First-principles data

When hexagonal Zr6NiAl2(21-30) surface in P-62m, #189 (ISPIN = 1) is calculated with r2SCAN meta-GGA, the surface energy is 1.89 J/m². We ran r2SCAN meta-GGA on interstitial Be in Hf6N5 in C2/m and found that its interstitial beryllium binding energy is -1.02 eV, its relaxation volume Ω_rel of an interstitial beryllium atom is 7.7 Å3 and its Be-induced change in net cell magnetic moment (one atom added) is 0.00 μB. When orthorhombic EuMg2Ag(010) surface in Cmcm, #63 is calculated with r2SCAN meta-GGA, the electron work function is 2.62 eV. When ruarsite (RuAsS) in P21/c is calculated with G0W0 with spin-orbit coupling, the computed E_gap is 1.33 eV. Experiment gives RuAsS (P21/c) an optical gap of 1.2 eV (arsenopyrite type, 298 K, approximate, diffuse reflectance). When orthorhombic NaAg7Cr8Zr8S32 in Fmm2, #42 is calculated with r2SCAN meta-GGA, the magnetization M is 0.00 μ_B/atom. We ran the study of a defect in DD-RSH-CAM (with r2SCAN+rVV10's lattice and size correction) on a beryllium interstitial (Be(i)) in tetragonal Ag2ZnSiTe4 in I-4, #82 and found that its donor ionisation energy EC − ED calculated with DD-RSH-CAM is 0.70 eV and its deepest defect level from the nearest band edge (DD-RSH-CAM) is 0.70 eV. We ran the study of doping limits (r2SCAN, against HSE06's band edges) on R-Nb2O5 and found that its p-type pinning level E_pin − E_VBM is 1.64 eV. When tetragonal MgZn3Te4 in P-4m2, #115 is calculated with HSE06 hybrid DFT, the computed E_gap is 2.45 eV. Experiment gives MgZn3Te4 (alloy, F-43m) a band gap of 2.4 eV (UV-vis-NIR transmittance). When monoclinic CoNi3Ge4(102) surface in P21/m, #11 (ISPIN = 1) is calculated with RPBE, the electron work function is 4.64 eV. We ran r2SCAN meta-GGA on orthorhombic Ta24W7Fe in Fmmm, #69 and found that its density ρ is 17.07 g/cm3, its decomposition energy (negative if stable) is 16 meV atom⁻¹, its cohesive energy Ec is 7.90 eV/atom and its D(EF) is 0.86 per eV per atom. We ran G0W0 with the Bethe-Salpeter equation (from r2SCAN) on Cs2HfO3 in Cmcm and found that its computed G0W0+BSE optical gap is 5.37 eV, its lowest direct excitonic transition energy from G₀W₀ and the Bethe–Salpeter equation is 5.39 eV and its computed binding energy of the exciton associated with the optical gap is 0.84 eV. We ran r2SCAN+rVV10 on Al5As3Se3 in Pmm2 and found that its magnetization M is 0.00 μ_B/atom. We ran r2SCAN meta-GGA on the (110) surface of NaAg7Cr8Hf8S32 in Fmm2 and found that its surface energy is 0.62 J/m². We ran r2SCAN meta-GGA on hexagonal Ta2Cr3Si(10-10) surface in P63/mmc, #194 (slab: large) and found that its r²SCAN ΔE_ads(O) is -3.051 eV. We ran r2SCAN meta-GGA on Gd2NiRu3 in R-3m and found that its volume per atom is 17.2 Å³/atom. When rhombohedral NaSbSe2 in R-3m, #166 is calculated with DD-r2SCANH with spin-orbit coupling, the DD-r²SCANH direct–fundamental gap difference Eg,dir − Eg is 0.18 eV.